Simulation summary

[DFT (PBEsol)] LuPtAu (I4mm): logarithmic average phonon frequency ω_log = 8.2 meV, electron–phonon coupling constant times mean square phonon energy = 30 meV²
[DFT (PBEsol)] Lu2SnC (P63/mmc): formation energy = -0.6 eV/atom
[hybrid DFT (HSE06)] orthorhombic VOBr2 (Immm): computed E_g (direct) = 1.46 eV
[r2SCAN+rVV10] trigonal SrZn2As2 (P-3m1): magnetic moment = 0.0 μ_B/atom
[r2SCAN+rVV10] hexagonal CsCdSb (P6_3/mmc): energy above the convex hull of competing phases = 18 meV per atom
[hybrid DFT (HSE06)] tetragonal KAuCl3 (I4/m): computed E_g = 0.7 eV
[DFT (r2SCAN)] tetragonal Sr2CuO2Cl2 (I4/mmm): average volume per atom = 18 Å³ per atom [experiment: volume 17.63 Å³/atom (diffraction)]
[PBEsol with the coupling to phonons] cubic Li2ScIn (Fm-3m): γ = 3.45 mJ/(mol K²)